Computed values

| compound | space group | case | functional | remark | result | lab value |
|---|---|---|---|---|---|---|
| Si₂Sn | I4/mmm, #139 | (100) surface, 6.7 Å film | DFT-PBEsol | doubtful | DOS within ~0.2 eV of EF 0.494 states/eV per atom | - |
| W2SSe3 | C2/m | sheet, 1 layer | HSE06@PBE | - | theoretical minimum direct energy gap 2.125 eV | - |
| AlAs₂Ga₂Sb | P3m1, #156 | (11-20) surface, 10.3 Å film | DFT-HSE06 | - | theoretical minimum direct energy gap 1.585 eV | - |
| Al₃GaO₆ | R3, #146 | neutral vacant O site (site 2 of 2), 40-atom cell | PBE0@PBE | - | theoretical largest energy gap near the Fermi level 5.676 eV; theoretical occupied-unoccupied gap 5.676 eV | Al3GaO6 (alloy, R-3c): band gap 7.88 eV (film, XPS energy-loss onset) |
| AlAs₅Ga₂In₂ | Imm2, #44 | - | DFT-PBEsol | - | a-axis lattice constant 4.122 Å; b-axis lattice constant 4.127 Å; cell length c 29.21 Å; crystal density 5.150 g/cm³; average nearest-neighbor distance ⟨dNN⟩ 2.500 Å; minimum atomic pair distance r_min 2.469 Å | - |
| Si2CGe | R3m | - | DFT-PBE | - | average volume per atom 15 Å3/atom | - |
| Ge₂N₄Sn | Imma, #74 | - | DFT (LDA) | - | average volume per atom 11 Å3/atom | - |
| dicalcium cuprate (Ca₂CuO₃) | Immm, #71 | - | DFT-PBEsol | - | E_form -2.3 eV atom⁻¹ | - |
| Ga4PAs3 | R3m | neutral Ga interstitial, 32-atom cell | DFT-PBEsol | - | largest atomic shift in the host crystal 0.212 Å | - |
| ScTaO4 | P-1 | (010) surface, 10.2 Å film | DFT-HSE06 | - | theoretical minimum direct energy gap 3.400 eV | - |
| HfTi | Cm, #8 | neutral vacant Ti site (site 1 of 3), 36-atom cell, Hf-rich | DFT-PBEsol | - | E_form 1.9 eV | - |
| Bi₂Ge₂O₇ | Fd-3m, #227 | - | DFT-PBE | - | average volume per atom 12 Å3/atom | - |
| W4SSe7 | P3m1 | Ga substituting for W (site 1 of 4), 1 in 12 | DFT-PBE | doubtful | net μ_spin per cell 0.000 μ_B; largest atomic spin magnetic moment 0.000 μ_B | - |
| AlB2-type magnesium diboride | - | (11-20) surface, 4.6 Å film | DFT-r2SCAN | doubtful: it includes the strain energy of another functional's geometry | specific surface energy 2.7 J/m2 | - |
| full-Heusler Ga₂IrLi | - | (110) surface, 4.3 Å film | DFT (LDA) | doubtful: it includes the strain energy of another functional's geometry | specific surface energy 1.3 J/m2 | - |
| clinopyroxene MgGeO3 | C2/c | - | DFT-PBE | - | average volume per atom 11 Å3/atom | volume 10.88 Å³/atom (293 K, diffraction) |
| CdHgSSe | R3m, #160 | (11-20) surface, 8.6 Å film | DFT-r2SCAN | - | theoretical minimum direct energy gap 1.369 eV | - |
| AlB₃N₄ | - | sheet | PBE+D3(BJ) | - | electron affinity (EA) 1.5 eV | - |
| AlGeHSr | P3m1, #156 | (11-20) surface, 6.4 Å film | DFT-PBEsol | - | specific surface energy 1.0 J/m2 | - |
| hexagonal sodium bismuthide | P6₃/mmc, #194 | (0001) surface, 4.8 Å film | WC | doubtful: it includes the strain energy of another functional's geometry | specific surface energy 0.3 J/m2 | - |
| MoNb | Cmmm, #65 | (100) surface, 4.8 Å film | AM05 | doubtful: it includes the strain energy of another functional's geometry | specific surface energy 3.4 J/m2 | - |
| C₃NTi₄ | R-3m, #166 | neutral N on the C site (site 1 of 2), 32-atom cell | DFT-PBE | - | average outward breathing displacement of the defect's nearest neighbours 0.004 Å; largest atomic shift in the host crystal 0.022 Å | - |
| Se₄SnV | P2/m, #10 | - | DFT (LDA) | - | DOS within ~0.2 eV of EF 0.570 states/eV per atom; electron spin polarization in an energy window around EF 29.84 %; largest atomic spin magnetic moment 0.754 μ_B | - |
| CN₂Ti₃ | Immm, #71 | (001) surface, 4.5 Å film | DFT-PBE | - | average nearest-neighbor distance ⟨dNN⟩ 2.083 Å; film thickness (nucleus to nucleus) 2.971 Å; minimum atomic pair distance r_min 2.047 Å | - |
| CoFe₂Ni | P4/mmm, #123 | (110) surface, 4.1 Å film | revPBE | - | DOS within ~0.2 eV of EF 0.690 states/eV per atom; electron spin polarization in an energy window around EF -58.64 %; largest atomic spin magnetic moment 3.011 μ_B | - |
| CoNi | P-6m2, #187 | - | DFT-PBEsol | - | net spin moment 1.2 μB per atom | Co0.5Ni0.5 (alloy, fcc, Fm-3m): saturation moment per atom 1.173 μB (298 K) |
| MoSeTe | Pm, #6 | Sb-on-Te substitution (site 3 of 4), 25% Sb | DFT (LDA) | - | DOS within ~0.4 eV of EF 0.454 states/eV per atom | - |
| GeHfIn₄O₁₄Si₂ | Cm, #8 | - | MACE-MPA-0+D3(BJ) (machine-learned potential) | - | E_form -2.4 eV atom⁻¹ | - |
| Al₂AsIn₂PSb₂ | Pmm2, #25 | - | PW91 | - | theoretical occupied-unoccupied gap 0.102 eV | - |
| Co₃IrW₂ | R-3m, #166 | - | rVV10 | - | DOS within ~0.4 eV of EF 1.371 states/eV per atom | - |
| CsF₄Rb₃ | Pm-3m, #221 | - | DFT-r2SCAN | - | static dielectric constant ε0 7 | - |
| BrClK₂ | R-3m, #166 | - | HSE06@PBE | - | theoretical largest energy gap near the Fermi level 5.777 eV; theoretical occupied-unoccupied gap 5.777 eV | - |